Calculated properties

Al (space group Fm-3m), neutral C interstitial, 36-atom cell by DFT-LDA => average DOS within approximately ±0.4 eV of the Fermi level 0.408 states/eV per atom
Ti₄Si₃Ge (space group P2/m, #10), Ta incorporated on the Ti sublattice (site 1 of 2), 25% Ta doping by LAK => average DOS within approximately ±0.4 eV of the Fermi level 0.507 states/eV per atom
GeSSe (space group P-3m1) by DFT-LDA => average DOS within approximately ±0.4 eV of the Fermi level 0.227 states/eV per atom
L12 Pt₃Fe (space group Pm-3m, #221), neutral vacancy on the Fe sublattice, 32 atoms per supercell by DFT (PBEsol) => average DOS within approximately ±0.4 eV of the Fermi level 0.933 states/eV per atom, spin polarization near the Fermi level -22.86 %, total spin moment ms of the cell 29.42 μB, largest local magnetic moment (spin contribution) 3.301 μB
L12 Fe₃Ni by DFT-LDA => average DOS within approximately ±0.4 eV of the Fermi level 1.111 states/eV per atom, spin polarization near the Fermi level -59.36 %, largest local magnetic moment (spin contribution) 2.679 μB
Ga3AsBi2 (space group Cm), neutral Ga-on-As antisite, 30-atom cell by DFT-LDA => average DOS within approximately ±0.4 eV of the Fermi level 0.202 states/eV per atom
CSi9 (space group I-4m2), Mg substituting for Si (site 1 of 5), 1 in 45 by DFT (PBE) (remark: doubtful: the average over energy may be far from the value at the Fermi level itself, and can even change the other way) => average DOS within approximately ±0.4 eV of the Fermi level 0.087 states/eV per atom
Heusler-type Mn₃Si by DFT (PBE) (remark: doubtful) => average DOS within approximately ±0.4 eV of the Fermi level 0.775 states/eV per atom, spin polarization near the Fermi level 81.57 %, largest local magnetic moment (spin contribution) 2.523 μB [observed: ordered moment 0.19 μB (single crystal, for Mn, single-crystal neutron diffraction)]
NiAl (space group R-3m, #166) by r2SCAN meta-GGA => average DOS within approximately ±0.4 eV of the Fermi level 0.431 states/eV per atom
ReWMoO₉ (space group P3m1, #156) by r2SCAN+rVV10 => average DOS within approximately ±0.4 eV of the Fermi level 0.140 states/eV per atom
LiTi₂O₄ (space group I4₁/amd, #141), neutral Li-on-Ti antisite defect, 28 atoms per supercell by DFT (PBEsol) => average DOS within approximately ±0.4 eV of the Fermi level 0.159 states/eV per atom
Hf₃TaC₄ (space group P4/mmm, #123), Mo incorporated on the Ta sublattice, 1 out of 4 by DFT (PBEsol) => average DOS within approximately ±0.4 eV of the Fermi level 0.241 states/eV per atom
LiAlPI (space group R3m, #160) by r2SCAN meta-GGA (remark: doubtful: the average over energy may be far from the value at the Fermi level itself, and can even change the other way) => average DOS within approximately ±0.4 eV of the Fermi level 0.124 states/eV per atom
SrCo2P2 (space group I4/mmm) by DFT (PBE) => average DOS within approximately ±0.4 eV of the Fermi level 0.697 states/eV per atom, spin polarization near the Fermi level 17.41 %, largest local magnetic moment (spin contribution) 0.350 μB
Hf3Zr2C2N3 (space group R3m), Ta substituting for Zr (next to 6 N), 25% Ta by DFT (PBE) => average DOS within approximately ±0.4 eV of the Fermi level 0.249 states/eV per atom
WVS₄ (space group P-6m2, #187), neutral vacancy on the S sublattice (next to 3 W), 24 atoms per supercell by r2SCAN meta-GGA => average DOS within approximately ±0.4 eV of the Fermi level 0.210 states/eV per atom, spin polarization near the Fermi level -38.08 %, total spin moment ms of the cell 3.722 μB, largest local magnetic moment (spin contribution) 0.851 μB